DFT results

Task: estimate the r2SCAN+rVV10 result for the calcium beryllium germanide CaBeGe (space group P4/nmm, tetragonal).
Answer: net magnetic moment 0.00 μB/atom

Task: estimate the DFT (PBEsol) result for intermetallic SrPtAl₂ (space group Cmcm, orthorhombic).
Answer: density 6.44 g/cm³ and states at Fermi level 0.47 per eV per atom

Q: What does DFT (r2SCAN) give for half-Heusler TiPdGe?
A: The volume is 17.3 Å³/atom.
As measured, TiPdGe (P-62m) has a volume of 15.52 Å³/atom (293 K, diffraction).

Task: estimate the r2SCAN+rVV10 result for the calcium bismuth fluoride Ca₂BiF (space group P2₁/c, monoclinic).
Answer: volume 26.2 Å³/atom

Q: What does DFT (r2SCAN) give for Zr9Ni11 (space group I4/m)?
A: The net magnetic moment is 0.00 μB/atom.

Q: What does an optimally tuned hybrid (PBE-based) give for β-zinc tetraborate?
A: The tuned share of exact exchange at short range is 34.4 % and the spread of the Wannier function that it's tuned on is 0.76 Å².

Q: What does DFT (r2SCAN) give for the (10-10) surface of Pd9P (space group P-62m)?
A: The work function is 4.57 eV.

Q: What does PBEsol give for Al2O3: α-Al2O3 with 1 N added and 3 O removed, in charge state +1, structure 2448a5?
A: The energy from the start is 0.08 eV.

Task: estimate the LDA (charged gate) result for H|Si2Ge1|H with 20×10¹² electrons per cm².
Answer: Stark shift of the gap -84 meV and capacitance-equivalent thickness 1.65 nm

Task: estimate the DFT (r2SCAN) result for the lanthanum magnesium silicide LaMgSi (space group P6₃/mmc, hexagonal).
Answer: density 4.20 g/cm³, energy above competing phases 85 meV/atom, cohesive energy 3.96 eV/atom and states at Fermi level 0.40 per eV per atom

Q: What does DFT (r2SCAN) give for NaAcSiSe4 (space group Ama2)?
A: The formation energy is -1.44 eV/atom.

Q: What does r2SCAN+rVV10 give for a (001)-oriented surface of barium ruthenium zinc phosphide Ba₂Ru₃ZnP₄ (space group P4/nmm, tetragonal)?
A: The surface energy is 0.86 J/m2.

Q: What does DFT (r2SCAN) give for the (110) surface of D023-ZrGa3 (space group I4/mmm)?
A: The work function is 4.01 eV.

Q: What does DFT (PBE) give for HgIn (space group R-3m)?
A: The density is 9.55 g/cm³, the energy above competing phases is -4 meV/atom, the cohesive energy is 1.25 eV/atom and the states at Fermi level is 0.45 per eV per atom.

Task: estimate the HSE06+D3 result for GaAlS3 (space group C2/m).
Answer: calculated band gap 2.63 eV

Q: What does the learned potential PET-MAD (on structures that it relaxed and DFT didn't) give for zabuyelite (Li2CO3) (space group C2/c) (ion: Li, by: vacancy)?
A: The migration barrier for Li by vacancies, by a learned potential is 0.23 eV and the migration barrier for Li by vacancies in all three directions, by a learned potential is 0.33 eV.